DFT results

compound, space group, system, method, remark, result, measured
NiRhRu₄, "P3m1, #156", "(112̄0) facet, 6.7 Å film", r²SCAN+rVV10, -, D(E) averaged from about 0.2 eV below to about 0.2 eV above EF 1.381 states/eV per atom, -
Mn₃N₂, "P4/mmm, #123", "C incorporated on the N sublattice, 1 in 16", DFT-r2SCAN, -, ΔE_sub 1.55 eV, -
NbCs₂Cl₄I₂, "I4/mmm, #139", "neutral missing I atom, 36-atom cell, from the pure elements", DFT (LDA), doubtful: it includes the strain energy of another functional's geometry, formation energy 2.45 eV, -
Pt₂CoRh₆, "C2/m, #12", "(100) facet, 5.4 Å film", DFT-PBEsol, -, calculated Eg 0.00 eV, -
GaNiF₆, "R3̄, #148", "(101̄0) facet, 4.2 Å film", DFT-r2SCAN, -, conduction band minimum below the vacuum level 8.61 eV, -
Fe₉Se₂S₆, "I4/mmm, #139", -, SOGGA, doubtful: it includes the strain energy of another functional's geometry, formation energy referenced to the Fm3̄m phases of Fe₉Se₈ and Fe₉S₈ -2.205 meV per atom, -
MgZn3S4, P-43m, -, DD-RSH-CAM+SOC, -, calculated largest energy gap near the Fermi level 4.275 eV; calculated electronic gap between occupied and empty levels 4.275 eV, "Zn0.75Mg0.25S (alloy, P63mc): band gap 3.95 eV (film, 300 K, optical transmission)"
ZnAgHf, "P4/nmm, #129", "(001) facet, 10.7 Å film", DFT (LDA), -, D(E) averaged from about 0.2 eV below to about 0.2 eV above EF 1.199 states/eV per atom, -
CdHg4Se3Te2, C2, "Bi substituting for Se (site 1 of 3), 1 in 9", BEEF-vdW, doubtful: it includes the strain energy of another functional's geometry, ΔE_sub 1.31 eV, -
SnSi₆CGe₆, "P1, #1", "neutral missing Ge atom (site 6 of 6), 28-atom cell, from the pure elements", DFT-PBEsol, doubtful: it relaxed to a cell whose proportions differ from the given one's by over 8%, formation energy 1.32 eV, -
orthorhombic SiP₂, "Pnma, #62", "free-standing 2D crystal, 3 layers", r²SCAN+D3(BJ), -, calculated Eg 1.56 eV, "bulk SiP2 (Pnma): optical gap 2.06 eV (5.5 K, A-exciton photoluminescence)"
SnZrScC, "P6̄m2, #187", "neutral Zr antisite on the Sc site, 32-atom cell, from the pure elements", DFT-PBEsol, -, formation energy -0.39 eV, -
V3Mo8, C2/m, "(100) surface, 9.4 Å film", DFT (LDA), -, D(E) averaged from about 0.2 eV below to about 0.2 eV above EF 0.852 states/eV per atom, -
AgAu₂Pd₉, "P4/mmm, #123", "Ni incorporated on the Au sublattice, 1 in 4", DFT-r2SCAN, -, D(E) averaged from about 0.4 eV below to about 0.4 eV above EF 1.054 states/eV per atom; spin polarization around the Fermi energy -24.02 %; maximum site-projected spin moment 1.179 μ_B, -
NaCd2GaO4, I-42m, "neutral O interstitial, 40-atom cell", GW (G0W0 from r²SCAN), -, calculated largest energy gap near the Fermi level 1.645 eV; calculated electronic gap between occupied and empty levels 1.645 eV, -
Co5Pt2Pd, R3m, "Ni substituting for Pt (site 1 of 2), 12.5% Ni", r²SCAN+rVV10, -, D(E) averaged from about 0.4 eV below to about 0.4 eV above EF 0.876 states/eV per atom; spin polarization around the Fermi energy -66.88 %; total spin moment ms of the cell 41.7 μ_B; maximum site-projected spin moment 2.102 μ_B, -